Calculated properties

Within SevenNet-l3i5 (machine-learned potential), Ta2O5 (tantalum oxide) (C2/m, no. 12) (biaxial ε_∥ = -1.5%, (010) plane) is found to have an energy relative to the unstrained cell of 3.229 meV/atom and a mean in-plane stress, positive in tension of -1.859 GPa.
Within DFT (r2SCAN), TiTlBr6 (titanium thallium bromide) (R-3, no. 148) is found to have an energy of formation of -1.17 eV/atom.
Within evGW@r2SCAN, SO2 (Aea2, no. 41) (external pressure of 2 GPa) is found to have a calculated smallest direct gap of 8.076 eV.
CdMg4O5 (cadmium magnesium oxide) (I4/mmm, no. 139) was studied in mTASK, where its calculated band gap equals 2.92 eV.
Pb2Zn2SeTe3 (P-4m2, no. 115) was studied in DFT (PBEsol), where its volume equals 33.7 Å³/atom.
Within r2SCAN+D3(BJ), 2H-NbS2 (P63/mmc) (remark: doubtful: a label or description may not fit the structure that was computed) is found to have an energy relative to the R3m structure of -2.41 meV/atom.
In2AlP2As (P3m1) (+0.8% biaxial strain in the (0001) plane) was studied in hybrid DFT (HSE06), where its lattice constant a equals 4.145 Å, its lattice constant c equals 20.15 Å, its density equals 4.361 g/cm³, its mean distance to the nearest neighbour equals 2.492 Å, its shortest distance from P to its first shell of neighbours equals 2.359 Å and its longest distance from P to its first shell of neighbours equals 2.566 Å.
Within DFT (PBEsol), Ca2AlGaN2 (calcium aluminum gallium nitride) (Ima2, no. 46) is found to have an energy of formation of -0.85 eV/atom.
Sr2Pd3ZnGe4 (strontium palladium zinc germanide) (P-4m2, no. 115) was studied in hybrid DFT (HSE06), where its volume equals 19.9 Å³/atom.
Within DFT (PBEsol), Y4IrSe3 (yttrium iridium selenide) (Cmmm, no. 65) (constrained to the Y4IrS3 lattice) is found to have a density of states within about 0.2 eV of the Fermi level of 0.575 states/eV per atom.
Within vdW-DF3-opt2, PdAu2F5 (palladium gold fluoride) (C2/m, no. 12) (remark: doubtful: the average over energy may be far from the value at the Fermi level itself, and can even change the other way) is found to have a density of states within about 0.2 eV of the Fermi level of 0.350 states/eV per atom.
Measurements on unstrained Sr2CuO3 (Immm) find a volume of 14.54 Å³/atom (diffraction). Within SevenNet-0 (machine-learned potential), Sr2CuO3 (Immm) (-1.5% biaxial strain in the (100) plane) is found to have a volume of 14.6 Å³/atom.
Within DFT (PBEsol), intermetallic Ru4Cu (Immm, no. 71) (biaxial ε_∥ = +2.4%, (001) plane) is found to have a volume of 13.5 Å³/atom.
intermetallic MnTaMoIr (F-43m, no. 216) was studied in DFT-LDA, where its net moment equals 0.73 μB/atom.
Within DFT (PBEsol), intermetallic TaTi5Pt2 (P-4m2, no. 115) (constrained to the TaTi5Fe2 lattice) is found to have a mean distance to the nearest neighbour of 2.496 Å and a mean distance from the Pt site to its 12 nearest neighbours of 2.730 Å.
PSb2Te4 (R-3m, no. 166) was studied in DFT-LDA, where its elastic constant C33 equals 67.50 GPa, its elastic constant C44 equals 27.35 GPa, its Poisson's ratio (Hill average) equals 0.378, its longitudinal speed of sound in a polycrystal equals 3.292 km/s, its transverse speed of sound in a polycrystal equals 1.459 km/s and its elastic Debye temperature equals 160.6 K.